First-principles data

In the lab, unstrained Rh2Sn (Pnma) shows a volume of 15.94 Å³/atom (diffraction). When Rh₂Sn in Pnma (uniaxial strain ε = -1% along [010]) is calculated with DFT (r2SCAN), the volume is 15.8 Å³ per atom. We ran DFT-PBEsol on delta-WN in P-6m2 (+3.6% uniaxial strain along [1-100], other dimensions held) (remark: doubtful) and found that its E_strained − E_unstrained is 26.24 meV atom⁻¹. We ran DFT-PBE on ordered MgS₀.₅Te₀.₅ in P3m1 (biaxially strained by +1.2% in the (112̄0) plane) (remark: without LO-TO splitting) and found that its highest-frequency Γ mode without LO–TO splitting is 327 1/cm. We ran DFT (LDA) on FeNiB in Ima2 (+2.4% strain along the [010] axis, no transverse cell relaxation) and found that its mean density of states in a window of roughly ±0.2 eV centred on E_F is 0.781 states/eV per atom, its spin polarization P close to the Fermi level is -45.85 % and its maximum local spin moment is 2.146 μ_B.